DFT results

[DFT-r2SCAN] Ga2Te3 (P2_1/c): volume = 34.7 A^3/atom
[r2SCAN+rVV10] PtSi2As4 (R3): magnetization M = 0.00 μ_B/atom
[r2SCAN+rVV10] CrNb3Se8 (P-3m1): ΔH_f = -0.90 eV/atom
[DFT-r2SCAN] wurtzite-stannite Ag2ZnSiS4: magnetization M = 0.00 μ_B/atom
[DFT-HSE06] ordered ZnTe0.75Se0.25 (Pmn2_1): calculated minimum direct band gap = 2.21 eV, calculated band gap in the presence of spin-orbit coupling = 1.95 eV
[DFT-r2SCAN] TiTaBO6 (P-42_1m): magnetization M = 0.00 μ_B/atom
[DFT-r2SCAN] Fe4Be21B3 (R-3m): incompressibility = 160 GPa
[r2SCAN+U] CoO (P42/mmc): ρ = 5.26 g/cc, decomposition energy ΔE_d (compound minus competing phases) = 89 meV/atom [expt.: CoO (phase not stated): density = 6.45 g/cm³ (cubic)]
[DFT-PBEsol] Ti4O (Cmce), (010) surface: surface energy = 2.33 J/m2
[DFT-r2SCAN] La3CuO5 (Pnma): calculated minimum direct band gap = 3.06 eV
[DFT-r2SCAN] Fe8B15C (P1): incompressibility = 316 GPa
[r2SCAN+U] NaCoTaO4 (P1): ρ = 6.77 g/cc
[r2SCAN+rVV10] RuNb2O7 (C222_1): maximum local moment m_max = 1.01 μ_B, magnetization = 0.00 T, energy change from FM to the most stable non-FM ordering = -127 meV per magnetic atom
[DFT-r2SCAN] Ru3Si (I-4): ρ = 10.32 g/cc, decomposition energy ΔE_d (compound minus competing phases) = 96 meV/atom, cohesive energy E_c = 6.12 eV/atom, DOS at the Fermi level = 0.76 per eV per atom
[r2SCAN+U+rVV10] NaFeO(SeO3) (P2_12_12_1): magnetization M = 0.00 μ_B/atom
[r2SCAN+rVV10] CaAuBi (P6_3/mmc): volume = 26.7 A^3/atom [expt.: CaAuBi (F-43m): volume = 26.80 Å³/atom (diffraction)]
[r2SCAN+rVV10] Tl2TeO6 (P2_12_12_1): calculated band gap = 0.26 eV
[DFT-r2SCAN] Fe2GeO5 (Cc): magnetization M = 0.00 μ_B/atom
[the RPA on the spins' coupling (on r2SCAN+U's orbitals)] V3Si4O10F2 (C2/m): RPA ferromagnetic stabilization energy = -137 meV per magnetic atom
[DFT-r2SCAN] BaVO3 (P6_3/mmc): ΔH_f = -2.98 eV/atom
[r2SCAN+U] Cu3Be2O5 (P4_2/mmc): G = 52 GPa, Young modulus = 143 GPa
[DFT-r2SCAN] GeO2 (Fd-3m): magnetization M = 0.00 μ_B/atom
[DFT-r2SCAN] BaC (C2/m): volume = 34.7 A^3/atom
[r2SCAN+D4] Bi4As2Te3 (P-3m1): ΔH_f = -0.11 eV/atom
[DFT-r2SCAN] double perovskite Sr2YbRuO6: volume = 13.4 A^3/atom
[r2SCAN+D4] CdGaBiSe (P3m1): ρ = 6.50 g/cc, decomposition energy ΔE_d (compound minus competing phases) = 25 meV/atom, DOS at the Fermi level = 0.01 per eV per atom
[DFT-PBEsol] MoFe3Al6Si2 (P4/nmm) (remark: the magnetic order is undecided): maximum local moment m_max = 0.19 μ_B, magnetization = 0.01 T, spin polarization ratio at the Fermi energy (absolute value) = 64 %, energy change from FM to the most stable non-FM ordering = 0.0 meV per magnetic atom
[DFT-r2SCAN] SrCr2As2 (P-3m1): volume = 23.1 A^3/atom
[DFT-r2SCAN] Sc3NbN4 (R-3m): ΔH_f = -2.03 eV/atom
[DFT-r2SCAN] CaC2 (P4_2/mnm): magnetization M = 0.00 μ_B/atom
[r2SCAN+DMFT at 600 K with a fixed double counting, paramagnetic] Lu2TaMnC3 (Cm), double counting: fixed, bands: r2scan, kelvin: 600: DMFT gap in the paramagnetic phase = 0.0 eV, maximum DMFT instantaneous local moment √⟨m_z²⟩ = 2.27 μ_B
[PBEsol+DMFT at 600 K with a fixed double counting, paramagnetic] Nb3Mn (Pm-3n), double counting: fixed, bands: pbesol, kelvin: 600: DMFT gap in the paramagnetic phase = 0.0 eV, DMFT quasiparticle mass enhancement m*/m_b = 1.87, Sommerfeld parameter γ per f.u. in dynamical mean-field theory (DMFT) = 20.0 mJ/(mol K²), long-lived local magnetic moment (DMFT) = 1.51 μ_B, DMFT instantaneous local magnetic moment = 2.6 μ_B